Within PBE0@PBE, trigonal ordered In$_{0.25}$Al$_{0.75}$N in P3m1, trigonal is found to have a calculated lowest direct bandgap of 3.261 eV.
In the lab, unstrained Cu2ZnSnSe4 (I-42m) shows a volume of 22.93 Å³/atom (diffraction). stannite Cu$_{2}$ZnSnSe$_{4}$ (-1% uniaxial strain parallel to [001]) was studied in DFT-LDA, where its mean atomic volume equals 22 Å³ per atom.
Within GGA-PBEsol, tetragonal PtCd$_{2}$Zn in P4/mmm, tetragonal (+1% uniaxial strain parallel to [001]) is found to have a density of states within about 0.2 eV of the Fermi energy of 0.343 states/eV per atom and an average Fermi velocity of 9.675 10⁵ m/s.
Within r²SCAN, orthorhombic BaHf2O6Sr in Imm2 (at 20 GPa) is found to have a dilatation ΔV/V of -9.383 %.